Simulation summary

Q: What does PET-MAD-S 1.6 (machine-learned potential) give for Mg$_2$CdSc$_6$In$_3$ [C2/m] (+1.2% (100) biaxial strain) (remark: without LO-TO splitting)?
A: The highest zone-center phonon frequency is 281 cm⁻¹.

Q: What does PET-OMAD-S (machine-learned potential) give for Ta$_4$Au [I4/m] (remark: without LO-TO splitting)?
A: The highest zone-center phonon frequency is 166 cm⁻¹.

Task: estimate the PBEsol result for BaCaOSe [P63mc] (on the lattice of BaCaOS) (remark: without LO-TO splitting).
Answer: highest zone-center phonon frequency 563 cm⁻¹

Task: estimate the PBEsol result for CoNi [Pm$\bar{3}$m] (remark: without LO-TO splitting).
Answer: highest zone-center phonon frequency 250 cm⁻¹

Q: What does rVV10 give for 3R-tungsten(IV) selenide [R3m] (remark: without LO-TO splitting)?
A: The highest zone-center phonon frequency is 287 cm⁻¹.
As measured, WSe2 (P63/mmc) has a highest zone-centre phonon of 310 cm⁻¹ (resonant Raman scattering).

Task: estimate the PBEsol result for Ag$_2$InBSe$_4$ [I$\bar{4}$] (remark: without LO-TO splitting).
Answer: highest zone-center phonon frequency 536 cm⁻¹

Task: estimate the PBEsol result for CdZnSe$_2$ [P$\bar{4}$m2] (+1% (001) biaxial strain) (remark: without LO-TO splitting).
Answer: highest zone-center phonon frequency 201 cm⁻¹

Task: estimate the MACE-MPA-0 (machine-learned potential) result for scandium orthoaluminate [R$\bar{3}$c] (remark: without LO-TO splitting).
Answer: highest zone-center phonon frequency 732 cm⁻¹

Task: estimate the r2SCAN result for Ga$_6$P$_3$As$_2$Sb [Pmm2] (remark: without LO-TO splitting).
Answer: highest zone-center phonon frequency 366 cm⁻¹

Q: What does HSE06 give for RuPdGa$_2$ [Fm$\bar{3}$m] (remark: without LO-TO splitting)?
A: The highest zone-center phonon frequency is 196 cm⁻¹.

Q: What does r2SCAN+rVV10 give for TaPt2S2Se4 [P3m1] (remark: without LO-TO splitting)?
A: The highest zone-center phonon frequency is 337 cm⁻¹.

Q: What does PET-MAD-S 1.6 (machine-learned potential) give for In$_4$AlP$_3$As$_2$ [R3m] (remark: without LO-TO splitting)?
A: The highest zone-center phonon frequency is 433 cm⁻¹.

Task: estimate the PBEsol result for ScAlN$_2$ [P4/nmm] (at 4.5 gigapascals) (remark: without LO-TO splitting).
Answer: highest zone-center phonon frequency 786 cm⁻¹

Task: estimate the r2SCAN+D3(BJ) result for VSn$_2$S$_6$ [R$\bar{3}$] (cell parameters taken from ZrSn$_2$S$_6$) (remark: without LO-TO splitting).
Answer: highest zone-center phonon frequency 308 cm⁻¹

Task: estimate the MACE-MPA-0 (machine-learned potential) result for W$_5$Ta$_4$ [C2/m] (cell parameters taken from W$_5$Mo$_4$) (remark: without LO-TO splitting).
Answer: highest zone-center phonon frequency 227 cm⁻¹

Q: What does PBEsol give for Nb$_6$IrPd [I4/mmm] (remark: without LO-TO splitting)?
A: The highest zone-center phonon frequency is 237 cm⁻¹.